DFT results

We ran r2SCAN+rVV10 on Zr2Te3F2 [#12] (remark: without spin-orbit coupling) and found that its calculated band-gap energy is 0.14 eV. We ran r2SCAN+rVV10 on Bi2Fe3O7 [#4] and found that its bulk modulus B is 65 GPa. We ran the learned potential PET-OMATPES, at its own relaxed structure and not DFT's on Zr2VSi [#127] and found that its V0 (MLIP-relaxed structure) is 18.09 Å3/atom, its MLIP formation energy (MLIP-relaxed structures) is -0.427 eV/atom and its ML-potential decomposition energy (negative if stable, all structures relaxed with the same potential) is 197 meV atom⁻¹. We ran r2SCAN+rVV10 on ScTi4P5 [#166] and found that its theoretical density is 4.06 g/cm^3, its energy relative to competing phases is 33 meV atom⁻¹, its cohesive energy Ec is 5.54 eV/atom and its DOS at the Fermi level is 0.58 per eV per atom. We ran r2SCAN+rVV10 on CsSrBi [Pnma] and found that its shear modulus of elasticity is 10 GPa and its tensile modulus is 26 GPa. When SrLa2CoO6 [#12] is calculated with r2SCAN+U (remark: the magnetic order is undecided), the maximum local magnetic moment is 2.59 μ_B, the net magnetization is 0.00 T, the Fermi-level spin polarization magnitude is 0.00 % and the energy advantage of parallel spin alignment over the best alternative arrangement is -3 meV per magnetic atom. We ran r2SCAN+U on Fe2ScVO6 [#146] and found that its bulk modulus B is 209 GPa. We ran r2SCAN+rVV10 on PtVSbS6 [C2/m] and found that its atomic volume is 20.8 Å3/atom. We ran r2SCAN meta-GGA on Sr5V6O18 [#12] (remark: the magnetic order is undecided) and found that its magnetization M is 0.00 Bohr magnetons per atom. We ran r2SCAN meta-GGA on MgGa2SiP4 [#121] and found that its calculated band-gap energy is 1.81 eV. When L10 CoPt is calculated with r2SCAN meta-GGA, the magnetization M is 1.23 Bohr magnetons per atom. When CoPt (P4/mmm) is measured, the net moment is 1.2 μB/atom. When Ca2Fe3O7 [#4] is calculated with HSE06 hybrid DFT, the calculated band-gap energy is 1.83 eV. When RbAgSnBi2 [P-3m1] is calculated with r2SCAN meta-GGA, the theoretical density is 6.80 g/cm^3, the energy relative to competing phases is 24 meV atom⁻¹, the cohesive energy Ec is 2.48 eV/atom and the DOS at the Fermi level is 0.17 per eV per atom. When the (110) surface of In2Se2S [Cc] is calculated with r2SCAN+rVV10, the E_surf is 0.54 J/m2. When Ag2ZnIn [#59] is calculated with a learned potential, quasi-harmonic to first order, on a structure that the potential relaxed and DFT didn't, the mean linear thermal expansivity at 300 K calculated with a machine-learned force field (MLFF) is 22.8 10⁻⁶/K, the mean Grüneisen constant at 300 K using a machine-learned force field is 2.59, the MLIP-predicted isochoric thermal pressure coefficient at 300 K is 6.01 MPa/K, the linear thermal expansion coefficient along the a axis at 300 K from a machine-learning potential is 26.5 10⁻⁶/K, the linear thermal expansion coefficient along the b axis at 300 K from a machine-learned potential is 19.2 10⁻⁶/K and the coefficient of linear thermal expansion parallel to c at 300 K (machine learning force field) is 22.8 10⁻⁶/K. We ran r2SCAN meta-GGA on a (001)-oriented surface of La2Mn2Ge2N [#12] and found that its electron work function is 3.25 eV. We ran r2SCAN+rVV10 on MgMoF8 [#18] and found that its magnetization M is 0.00 Bohr magnetons per atom. We ran r2SCAN meta-GGA on Hf2Nb2Fe4Ge3Si4 [#139] and found that its maximum local magnetic moment is 1.95 μ_B and its energy advantage of parallel spin alignment over the best alternative arrangement is -42 meV per magnetic atom. We ran r2SCAN+rVV10 on LaNbV2Se5 [P1] and found that its theoretical density is 6.22 g/cm^3, its energy relative to competing phases is 88 meV atom⁻¹, its cohesive energy Ec is 5.17 eV/atom and its DOS at the Fermi level is 0.23 per eV per atom. We ran HSE06 hybrid DFT on BaSnRuO5 [#160] and found that its atomic volume is 12.7 Å3/atom. When SrAlO2F [Pnma] is calculated with r2SCAN meta-GGA, the theoretical density is 3.95 g/cm^3, the energy relative to competing phases is 57 meV atom⁻¹ and the cohesive energy Ec is 5.94 eV/atom. We ran r2SCAN+U on La5Ti3O12 [#14] and found that its bulk modulus B is 154 GPa. We ran r2SCAN meta-GGA on Cr2Nb3N6 [#193] and found that its maximum local magnetic moment is 2.21 μ_B, its net magnetization is 0.36 T, its Fermi-level spin polarization magnitude is 53 % and its energy advantage of parallel spin alignment over the best alternative arrangement is 73 meV per magnetic atom. We ran r2SCAN+U+rVV10 on TiF4 [#19] and found that its theoretical density is 3.41 g/cm^3. As measured, TiF4 (Pnma) has a density of 2.8 g/cm³ (298 K).